Calculated properties

| Compound | Space group | System | Method | V/N [Å3/atom] | measured |
|---|---|---|---|---|---|
| RhAl5 | P4/mmm | - | MACE-MPA-0 (machine-learned potential) | 16 | - |
| CdZn4S3Se2 | R3m | - | PBEsol+D3(BJ) | 21 | - |
| Li4CdN2 | R-3m | - | PET-OMAD-S (machine-learned potential) | 11 | - |
| LiNCO | Cmcm | - | r2SCAN+D4 | 11 | - |
| CdZn4Te5 | P3m1 | (0001) biaxial strain, ε = +1% | PET-OMat-S (machine-learned potential) | 31 | - |
| CsGeSb | P3m1 | - | DFT-PBEsol | 35 | - |
| GaAl2P3 | Imm2 | under an applied pressure of 8 GPa | GFN1-xTB (tight binding) | 20 | - |
| YbCo2 | Fd-3m | +3% biaxial strain in the (001) plane | DFT-r2SCAN | 15 | unstrained YbCo2 (Fd-3m): volume = 15.04 Å³/atom (diffraction) |
| BeZnGe2Bi4 | I-4 | - | DFT-r2SCAN | 30 | - |
| TaRu3Al2 | Cmmm | - | BEEF-vdW | 14 | - |
| Ag3Y6Al2In | Immm | - | DFT-r2SCAN | 25 | - |
| CaAg2Au3 | R3m | - | DFT-HSE06 | 20 | - |
| chalcopyrite zinc tin nitride | - | under an applied pressure of 2.5 GPa | DFT-PBEsol | 13 | - |
| ScFe | Pm-3m | - | DFT-HSE06 | 18 | - |
| Hf3TaN | Pm-3m | - | DFT-HSE06 | 18 | - |
| stannite-type Cu2HgSnSe4 | - | - | PET-MAD-S 1.6+D3(BJ) (machine-learned potential) | 24 | volume = 24.25 Å³/atom (diffraction) |
| wurtzite InSb | P63mc | - | PBE0 | 35 | InSb (F-43m): volume = 33.85 Å³/atom (diffraction) |
| TiNbPd4 | Pmmm | - | PET-OMAD-S (machine-learned potential) | 15 | - |
| Zr6C | P-31m | - | DFT-PBEsol | 20 | - |
| Mg2Al3GaO8 | Cm | - | optB88-vdW | 9 | - |
| tI16-B2CO | - | under an applied pressure of 5 GPa | DFT-r2SCAN | 6 | - |
| Mg2AlSn | I4/mmm | - | DFT-HSE06 | 21 | - |
| NaScTiPbO6 | R3 | - | MACE-MPA-0 (machine-learned potential) | 13 | - |
| K2PtS2 | Cmc2_1 | - | revPBE0 | 26 | K2PtS2 (Immm): volume = 23.82 Å³/atom (diffraction) |
| Ni3Zn3Al | R-3m | - | vdW-DF-C09 | 13 | - |
| AlBP2 | R3m | under an applied pressure of 4.5 GPa | DFT-r2SCAN | 15 | - |
| CsNaSeF6 | P312 | - | DFT (LDA) | 19 | - |
| Sc4GaN5 | Immm | - | OFR2 | 11 | - |
| Ta4Mo | C2/m | - | DFT-r2SCAN | 17 | - |
| Hf2S3Se | Pm | - | r2SCAN+rVV10 | 23 | - |
| Ba4ZnCd | P2/m | - | DFT-HSE06 | 46 | - |
| Mg4STe2Se | Pm | - | DFT-PBEsol | 29 | - |